- BN, 2D form: HSE06 calculated largest energy gap near the Fermi level 5.619 eV, calculated E_LUMO − E_HOMO 5.619 eV
- CuInSe₂(100) in Pmn2₁, #31, 8.3 Å slab: PBE+D3 ionization energy 4.7 eV [measured: CuInSe2 (I-42d): ionisation energy 5.65 eV (single crystal, (011) face, photoelectron spectroscopy)]
- 2H-TaS₂, 2D form, 4-layer-thick film: rev-vdW-DF2 work function φ 6.2 eV [measured: TaS2 (P63/mmc): work function 5.6 eV]
- ZrSnS₄ in Pc, #7, neutral antisite Sn on the Zr sublattice, 24-atom supercell, elemental reference states: LDA (remark: doubtful: it includes the strain energy of another functional's geometry) defect formation energy 4.5 eV
- MoRu in P-6m2, #187: PBEsol formation energy from the elements 0.1 eV atom⁻¹
- Sn₄Se₅S₃, 2D form: LDA (remark: doubtful: the cell and its end members may not have kept one structure) E_mix (reference: SnSe₂ and SnS₂ sheets of the same type) 6.453 meV atom⁻¹
- NiCu(11-20) in P-6m2, #187, 7.4 Å slab: r2SCAN (remark: doubtful: it includes the strain energy of another functional's geometry) specific surface energy 2.1 J/m^2
- HfC, (110) thin film, thickness ≈ 10 Å, Zr substituted for the outermost Hf: PBEsol work function φ 3.4 eV
- AgAu11In2Sn2 in I4/mmm: PBEsol formation energy from the elements -0.1 eV atom⁻¹
- Fe4SiGeO8 in F-43m: LDA volume per atom 10 Å³/atom
- WMoIrCo₂Cu₃ in Pm, #6: LDA DOS within ~0.4 eV of EF 0.884 states/eV per atom
- ScY₂AlN₄ in P-42m, #111, neutral vacant Sc site, 32-atom simulation cell: LDA (remark: doubtful: the moment doesn't fit the electron count, so bands are partly filled on this k-mesh) total spin magnetic moment of the cell 2.399 μB, largest atomic spin magnetic moment 0.257 μB